1. VMgNaO4 (R-3): r2SCAN bulk modulus 72 GPa
2. K2Cd3Te4 (P42/mcm): r2SCAN+rVV10 energy above competing phases 37 meV/atom
3. chalcopyrite BeSiN2 (I-42d): r2SCAN shear modulus 188 GPa, Young's modulus 447 GPa
4. P2O5 (R-3m): r2SCAN+rVV10 bulk modulus 88 GPa; vs lab value: P2O5 (amorphous): bulk modulus 24.8 GPa (293 K)
5. PtRb2Te2 (Immm): HSEsol volume 34.1 Å³/atom
6. LiV2F7 (C2/c): r2SCAN+U theoretical least direct gap 1.61 eV
7. Fe3CaO6 (C2/m): r2SCAN energy of formation -1.86 eV/atom
8. KCu3S2 (C2/m): r2SCAN+rVV10 volume 17.4 Å³/atom; vs lab value: volume 18.23 Å³/atom (diffraction)
9. NbTiFeO6 (Pna21): r2SCAN+U density 4.53 g/cm³
10. VCaLiO4 (I212121), gap: own, wavelength: 589, thickness: 500: r2SCAN+U with independent particles and r2SCAN+U's gap, at 589 nm refractive index at 589 nm, if that lies below the direct gap 2.11, birefringence at 589 nm, if that lies below the direct gap 0.097
11. ReInO4F2 (P-1): HSE06 theoretical band gap 5.08 eV
12. ZrFe5 (F-43m), double counting: fixed, kelvin: 1200: PBEsol+DMFT at 1200 K with a fixed double counting, paramagnetic paramagnet's gap by DMFT 0.0 eV, paramagnet's largest lasting local moment along one axis by DMFT 2.5 μB, largest instantaneous local moment along one axis by DMFT 2.75 μB